Simulation summary

MnVF6 [R-3, No. 148] | HSE06 (remark: doubtful: it relaxed to a cell whose proportions differ from the given one's by over 8%) | cell volume per atom 15 Å^3/atom
Mn2Al3In [Fmmm] | r2SCAN | density of states within about 0.4 eV of the Fermi energy 0.494 states/eV per atom | degree of spin polarisation around E_F -31.56 % | largest normal-mode wavenumber at the simulation cell's Brillouin-zone center 365.0 cm^-1 | largest atomic spin magnetic moment 2.602 μ_B | ΔE_mix vs. P4/mmm MnAl2 and P4/mmm MnIn2 62.19 meV atom⁻¹
Ta2MoSe4Te2 [P3m1, No. 156], under uniaxial strain of -3.6% in the [11-20] direction, other dimensions fixed | HISS | calculated band gap E_g 0.0 eV
KIrS2 [R3m, No. 160] | PBEsol+SOC | calculated smallest direct gap 1.232 eV
La2CoNiO6 [R-3, No. 148] | HSE06 | E_form -2.4 eV atom⁻¹
Au2AgIn2Sn [P-4m2, No. 115], -2.25% equibiaxial strain in (001) | PBEsol (remark: without LO-TO splitting) | highest optical phonon frequency at Γ 158 cm^-1
ZnAsP [Cm, No. 8] | HSE06 | calculated band gap E_g 0.0 eV
Mg5PdAl [P4/mmm, No. 123] | HSE06 (remark: without LO-TO splitting) | highest optical phonon frequency at Γ 275 cm^-1
Ag2CdZrS4 [I-42m, No. 121] | LDA | lowest Γ-point phonon frequency excluding acoustic modes (imaginary reported as negative) 26.89 cm^-1
copper cadmium germanium sulfide [I-4, No. 82], in the Cu2ZnGeS4 lattice | PET-OMat-S (machine-learned potential) | lowest Γ-point phonon frequency excluding acoustic modes (imaginary reported as negative) 52.40 cm^-1
UNI [P4/nmm, No. 129] | vdW-DF2 | cell volume per atom 27 Å^3/atom [experimental value: volume = 24.43 Å³/atom (diffraction)]
Cd2Zn2S3Se [Amm2, No. 38] | PBEsol | lowest Γ-point phonon frequency excluding acoustic modes (imaginary reported as negative) 40.07 cm^-1
Cd4BeSeTe4 [I-4m2] | PET-OMAD-S (machine-learned potential) (remark: without LO-TO splitting) | highest optical phonon frequency at Γ 434 cm^-1
LaCo2Ge2 [I4/mmm] | PBEsol | lowest Γ-point phonon frequency excluding acoustic modes (imaginary reported as negative) 130.9 cm^-1
gallium arsenide | SG4 | cell volume per atom 23 Å^3/atom [experimental value: volume = 22.59 Å³/atom (diffraction)]
CsRbTl2Hg2S4 [P2, No. 3] | PBEsol (remark: without LO-TO splitting) | highest optical phonon frequency at Γ 352 cm^-1